crystal & symmetry & system & theory & remark & maximum spin magnetic moment on a single atom [μB] & experiment \\
\hline
Eu2ZrTiO6 & P4/mmm & - & LAK & - & 6.431 & - \\
HfNiGe & F-43m, no. 216 & on the lattice of HfNiSn & LAK & - & 0.000 & - \\
CsRbNi2F8 & P4/nmm & - & PBE+U & - & 2.300 & - \\
ordered Mg0.5Zn0.5CoF5 & C2, no. 5 & - & PBEsol & - & 3.096 & - \\
V2MoO6 & P21/c, no. 14 & - & PBE+U & - & 1.830 & - \\
NiCl2 & - & two-dimensional crystal & PBEsol & - & 1.446 & - \\
MgCo4Ni2Si6 & Cmmm, no. 65 & - & PBE & - & 0.130 & - \\
NbVO4 & P2/m, no. 10 & - & HSE06 & not the ground state & 1.508 & - \\
CrVO3 & R32, no. 155 & -1% biaxial strain in the (0001) plane & PBE+U & doubtful: the run may have ended in a false, metastable or unconverged electronic or spin state & 2.769 & - \\
MnGaAlO4 & Imma, no. 74 & - & PBE+U & - & 4.590 & - \\
Eu3Au14Bi & P3m1, no. 156 & - & PBE+U & - & 6.720 & - \\
KCoF3 & P4/mmm, no. 123 & - & LDA & - & 2.591 & ordered moment 3.33 μB (powder, for Co, neutron diffraction) \\
Sc2Mn9Co3P7 & Pm, no. 6 & - & PBE & - & 2.450 & - \\
Co4MnSbO8 & C2/m, no. 12 & - & PBE+U & - & 3.900 & - \\
TiWNi2 & P4/mmm, no. 123 & - & PBEsol & doubtful & 0.147 & - \\
Zn2V2SiO7 & P-421m, no. 113 & - & PBE+U & - & 1.880 & - \\